First-principles data

Crystal; Space group; Method; Volume [Å³ per atom]; lab value
A15 V3Sb; Pm-3n, no. 223; r²SCAN; 14.8; volume = 14.71 Å³/atom (diffraction)